MS0 predicts that Co2NiGeSi2 [#123] has an electronic DOS in a window of about ±0.2 eV centered on the Fermi energy of 0.334 states/eV per atom, a spin polarization around the Fermi energy of -23.53 % and a maximum spin magnetic moment on a single atom of 0.794 Bohr magnetons.
DFT-LDA gives silver aluminium sulfide [#156] (+3% shear strain between [1-100] and [0001]) a hole eff. mass (directional harmonic avg.) of 0.683 m0, an E_strained − E_unstrained of 1.018 meV atom⁻¹ and a shear stress τ of 0.633 GPa.
SevenNet-0 (machine-learned potential) predicts that TcCuF6 [R-3] (-0.75% biaxial strain in the (0001) plane) has an E_strained − E_unstrained of 0.090 meV atom⁻¹ and a mean biaxial stress (tension positive) of -0.133 GPa.
GGA-PBEsol predicts that calcium hydride [#225] (+0.5% biaxial strain in the (001) plane) has an average volume per atom of 13.0 Å^3/atom. As measured, unstrained CaH2 (Pnma) has a volume of 12.25 Å³/atom (150 K, diffraction).
GGA-PBEsol gives Sn3Se2Te4 [#187] (on the lattice of Mo3Se2Te4) an electronic DOS in a window of about ±0.2 eV centered on the Fermi energy of 0.618 states/eV per atom.
GLLB-SC predicts that BaCu2SnS4 [I222] has a calculated direct band gap of 2.670 eV. In the lab, BaCu2SnS4 (P31) shows a band gap of 2.05 eV.
HSE06+D3 predicts that CH3N3O2S [#2] (+3% uniaxial strain along [001]) has a calculated direct band gap of 5.909 eV, a hole eff. mass (directional harmonic avg.) of 4.956 m0, an E_strained − E_unstrained of 0.181 meV atom⁻¹ and an axial stress under uniaxial loading (tensile positive) of 0.206 GPa.
HSE06 hybrid DFT predicts that Zn3HgSSe3 [#6] has a ⟨d⟩ from the Zn site to its 4 NNs of 2.457 Å.
DFT-LDA predicts that ZrIrSi [Pnma] (remark: doubtful: it includes the strain energy of another functional's geometry) has an E_f of -1.17 eV atom⁻¹.
r2SCAN meta-GGA predicts that ordered Sn0.375Ge0.25Si0.375 [#156] has an E_f of 0.18 eV atom⁻¹.
HSE06+D3(BJ) predicts that C16H10HgN4S4 [#5] has a calculated direct band gap of 3.205 eV.
PET-OMat-S (machine-learned potential) gives Sc2Rh4ZnAl [#166] an E_f of -0.92 eV atom⁻¹.
r2SCAN+D3(BJ) gives PdTeI2 [#11] (+1.5% shear strain between [100] and [010]) (remark: doubtful: this method may have relaxed the cell to another structure than the given one) an average nearest-neighbor distance ⟨dNN⟩ of 2.781 Å, a shortest Pd–X distance (X in the first shell) of 2.608 Å and a largest Pd–ligand distance in the first coordination shell of 2.865 Å.
r2SCAN meta-GGA predicts that Cs2CuAuCl6 [#139] has an E_f of -1.34 eV atom⁻¹.
r2SCAN meta-GGA predicts that Au2GeS3 [#44] has an electronic DOS in a window of about ±0.2 eV centered on the Fermi energy of 0.217 states/eV per atom.
GGA-PBEsol gives Pb3SnZn2Te6 [#156] an average volume per atom of 29.2 Å^3/atom.
LAK gives CaLi [#221] an average volume per atom of 32.3 Å^3/atom.
rVV10 predicts that C18H10Cl2 [#2] (remark: doubtful: two programs disagree under rVV10) has a hole eff. mass (directional harmonic avg.) of 3.403 m0.
HSE06 hybrid DFT gives TlCrF6 [R-3] (+0.75% biaxial strain in the (0001) plane) a maximum spin magnetic moment on a single atom of 2.562 Bohr magnetons.
HSE06 hybrid DFT predicts that Nb2GaC MAX phase [P63/mmc] (-1% uniaxial strain along [0001]) has a calculated band-gap energy of 0.00 eV.
GGA-PBEsol predicts that PdPtNi6 [P-6m2] (no spin) has an average volume per atom of 11.5 Å^3/atom.
r2SCAN meta-GGA gives Y2AgCd [#123] (+3.6% biaxial strain in the (001) plane) an average volume per atom of 25.8 Å^3/atom.
rev-vdW-DF2 gives SiBiTe3 [#11] (remark: doubtful) an electronic DOS in a window of about ±0.2 eV centered on the Fermi energy of 0.418 states/eV per atom.
r2SCAN meta-GGA gives La2CoAg [#11] (-0.75% uniaxial strain along [010]) a largest La–ligand distance in the first coordination shell of 2.964 Å.
HSE03 predicts that CdCr2Te4 [#227] has a net spin moment of 0.86 μB per atom.
r2SCAN-L gives K4Ta3NbO12 [#229] (+2% biaxial strain in the (111) plane, other dimensions held) a calculated band-gap energy of 1.97 eV.
r2SCAN+D3(BJ) gives Sc3SiS2 [#71] (-0.5% biaxial strain in the (001) plane) an electronic DOS in a window of about ±0.2 eV centered on the Fermi energy of 0.286 states/eV per atom, an E_strained − E_unstrained of 0.597 meV atom⁻¹ and a mean biaxial stress (tension positive) of -1.059 GPa.
r2SCAN+D3(BJ) predicts that C18H10S4 [#2] (at 8 GPa) has a hole eff. mass (directional harmonic avg.) of 0.595 m0.
HSEsol+SOC gives FeTi2Te4 [#12] an average volume per atom of 21.2 Å^3/atom.
GGA-PBEsol predicts that RuCo4Si5 [#65] has an average volume per atom of 10.9 Å^3/atom.
MACE-MPA-0 (machine-learned potential) gives Hf3Ru2Ni [I4/mmm] (I4/mmm order with 67% unlike pairs) an average volume per atom of 16.8 Å^3/atom.
GGA-PBEsol predicts that TiNi4Pt5 [P4/mmm] has an electronic DOS in a window of about ±0.2 eV centered on the Fermi energy of 1.399 states/eV per atom, a spin polarization around the Fermi energy of -31.10 % and a maximum spin magnetic moment on a single atom of 0.653 Bohr magnetons.